First-principles data

As measured, Cs2SnBr6 (Fm-3m) has a highest zone-centre phonon of 222 cm⁻¹ (298 K, nu3 (t1u) mode).
Q: What does LDA give for vacancy-ordered double perovskite Cs2SnBr6 (space group Fm-3m) (remark: without LO-TO splitting)?
A: The highest zone-center phonon is 204 cm-1.

Task: estimate the PET-MAD-S 1.6 (machine-learned potential) result for AuHf2 (space group I4/mmm) (+0.75% biaxial strain in the (001) plane) (remark: without LO-TO splitting).
Answer: highest zone-center phonon 158 cm-1

Q: What does PET-MAD-S 1.6 (machine-learned potential) give for ordered Sn0.5GeSi1.5N4 (space group Pm) (remark: without LO-TO splitting)?
A: The highest zone-center phonon is 1044 cm-1.

Task: estimate the PBE result for BF4InSe (space group F-43m) (remark: doubtful; without LO-TO splitting).
Answer: highest zone-center phonon 1004 cm-1

Q: What does MACE-MPA-0 (machine-learned potential) give for Ba4HfNb2O12Sn (space group P4/mmm) (remark: without LO-TO splitting)?
A: The highest zone-center phonon is 677 cm-1.

Task: estimate the PET-OMat-S (machine-learned potential) result for MoN2Ti (space group P3m1) (remark: without LO-TO splitting).
Answer: highest zone-center phonon 606 cm-1

Task: estimate the PBE result for AgLuO2 (space group R-3m) (remark: without LO-TO splitting).
Answer: highest zone-center phonon 466 cm-1

Q: What does PET-MAD-S 1.6+D3(BJ) (machine-learned potential) give for ordered AlTe0.375Se0.375S0.25 (space group Pm) (remark: without LO-TO splitting)?
A: The highest zone-center phonon is 443 cm-1.

Measurements on CaSe (Fm-3m) find a highest zone-centre phonon of 168 cm⁻¹ (single crystal, infrared reflection).
Q: What does PBEsol give for rock-salt CaSe (space group Fm-3m) (remark: without LO-TO splitting)?
A: The highest zone-center phonon is 182 cm-1.

Q: What does PBE+D3(BJ) give for hexagonal HgO (+1.5% uniaxial strain along [1-100], other dimensions held) (remark: without LO-TO splitting)?
A: The highest zone-center phonon is 554 cm-1.

Task: estimate the PET-OMAD-S (machine-learned potential) result for ordered Ge0.125Sn0.875 (space group P-43m) (remark: without LO-TO splitting).
Answer: highest zone-center phonon 200 cm-1

Q: What does PBE give for SnGeO4 (space group Cmmm) (+2% biaxial strain in the (001) plane, other dimensions held) (remark: without LO-TO splitting)?
A: The highest zone-center phonon is 698 cm-1.

Experimentally, AsIn (P63mc) has a highest zone-centre phonon of 217.2 cm⁻¹ (nanostructure, 78 K, Raman scattering).
Q: What does SevenNet-0 (machine-learned potential) give for wurtzite AsIn (space group P63mc) (+2% biaxial strain in the (0001) plane, other dimensions held) (remark: without LO-TO splitting)?
A: The highest zone-center phonon is 181 cm-1.

When C (diamond, Fd-3m) is measured, the highest zone-centre phonon is 1332 cm⁻¹ (single crystal, Raman).
Q: What does LDA give for lonsdaleite (C) (remark: without LO-TO splitting)?
A: The highest zone-center phonon is 1329 cm-1.

Task: estimate the SevenNet-l3i5 (machine-learned potential) result for Al2BLa (space group P6222) (remark: without LO-TO splitting).
Answer: highest zone-center phonon 655 cm-1

Q: What does PBEsol give for AlGa2N3 (space group Imm2) (-1% uniaxial strain along [010]) (remark: without LO-TO splitting)?
A: The highest zone-center phonon is 706 cm-1.